Simulation summary

barium metaniobate (Pbam, #55)
functional: HSE
calculated E<sub>g</sub>^dir: 4.63 eV
calculated E<sub>gap</sub> with SO coupling: 4.08 eV
experiment: BaNb2O6 (C2221): band gap = 3.77 eV (powder, diffuse reflectance), band gap = 3.84 eV (powder, diffuse reflectance)

Ag<sub>3</sub>NSeO<sub>3</sub> (R3c, #161)
functional: r²SCAN
calculated E<sub>g</sub>^dir: 1.05 eV

Cs<sub>2</sub>LiLuCl<sub>6</sub> (Fm-3m, #225)
functional: HSE
calculated E<sub>g</sub>^dir: 6.76 eV

chalcopyrite copper gallium telluride (I-42d, #122)
functional: HSE06+D3
calculated E<sub>g</sub>^dir: 1.58 eV
calculated E<sub>gap</sub> with SO coupling: 1.33 eV
D<sub>calc</sub>: 6.15 g/cm3
formation energy with respect to competing phases: -46 meV/atom
experiment: band gap = 1.23 eV (chalcopyrite), band gap = 1.24 eV (at about 300 K), density = 5.87 g/cm³ (chalcopyrite)